First-principles data

* tetragonal Sr2AgAu4Sb3 [P-4m2]: GGA-PBEsol cell volume per atom 24.1 Å3/atom
* tetragonal CdZnGe2Bi4 [I-4]: r2SCAN+SOC cell volume per atom 33.6 Å3/atom
* Zr2InN [P63/mmc]: LDA cell volume per atom 16.7 Å3/atom
* Pb2Si3Ge3 [Cm]: PET-OMAD-S (machine-learned potential) cell volume per atom 25.5 Å3/atom
* hexagonal ZrCuGe [P-62m]: GGA-PBEsol cell volume per atom 15.8 Å3/atom
* Y3C2 [C2/m]: optPBE-vdW cell volume per atom 21.0 Å3/atom
* rhombohedral Y2OSeF2 [R-3m]: HSE cell volume per atom 15.6 Å3/atom
* triclinic KSeO4 [P-1]: MACE-MPA-0 (machine-learned potential) cell volume per atom 18.4 Å3/atom
* CdTi4SnC2 [P-6m2]: GGA-PBEsol cell volume per atom 14.5 Å3/atom
* tetragonal Cu2Ag2SnSb [P4mm]: HISS+SOC cell volume per atom 18.4 Å3/atom
* elpasolite Cs2KAlF6: PET-OMAD-S (machine-learned potential) cell volume per atom 17.2 Å3/atom
* orthorhombic Cs2PdTe2 [Immm]: PET-OMat-S (machine-learned potential) cell volume per atom 39.6 Å3/atom
* monoclinic CaFeOS [P2_1], (100) in-plane biaxial strain of -1.2%: HISS cell volume per atom 17.6 Å3/atom [experimental value: unstrained CaFeOS (P63mc): volume = 17.29 Å³/atom (293 K, diffraction)]
* tetragonal LiCu2SbS4 [I-42m]: SevenNet-0 (machine-learned potential) cell volume per atom 20.4 Å3/atom
* tetragonal ZnInAlS4 [I-4], (100) in-plane biaxial strain of -3%: HSE cell volume per atom 22.3 Å3/atom
* monoclinic BaBeGeO4 [Cm]: HSE cell volume per atom 14.4 Å3/atom
* orthorhombic YGaAlAs3 [C222_1]: GGA-PBEsol cell volume per atom 25.9 Å3/atom
* InGaPSb [P3m1]: PBEsol+D3 cell volume per atom 26.9 Å3/atom
* Ge3C [Imm2]: GFN1-xTB (tight binding) cell volume per atom 18.2 Å3/atom
* monoclinic Li2LuBiTe4 [P2/m]: r2SCAN+D3(BJ)+SOC cell volume per atom 28.2 Å3/atom
* orthorhombic CaPd2 [Imma]: PET-OMat-S (machine-learned potential) cell volume per atom 20.7 Å3/atom
* orthorhombic Ti2MnB2 [Cmmm]: GGA-PBEsol cell volume per atom 10.2 Å3/atom
* trigonal W3Mo3Al2C4 [P-3m1]: HISS cell volume per atom 12.2 Å3/atom
* monoclinic Ag2TiS3 [Cc]: GGA-PBEsol cell volume per atom 21.7 Å3/atom
* cubic BeZn3S4 [P-43m]: r²SCAN cell volume per atom 18.2 Å3/atom
* trigonal HfSSe [P3m1]: r2SCAN+D3(BJ) cell volume per atom 23.7 Å3/atom
* AuPdSb [F-43m]: LDA cell volume per atom 20.6 Å3/atom
* Cs2CaH2F2 [I4/mmm], at 4 GPa: r2SCAN+D3(BJ) cell volume per atom 19.8 Å3/atom
* orthorhombic B5N2P2As [Imm2]: PET-OMat-S+D3(BJ) (machine-learned potential) cell volume per atom 9.4 Å3/atom
* tetragonal CaZnO2 [P4/mmm]: MACE-MPA-0 (machine-learned potential) cell volume per atom 12.5 Å3/atom
* rhombohedral MgZn6Se5Te2 [R3m]: vdW-DF-cx cell volume per atom 25.7 Å3/atom
* monoclinic RhPt5 [C2/m], +3.6% [100] uniaxial strain: optPBE-vdW cell volume per atom 15.7 Å3/atom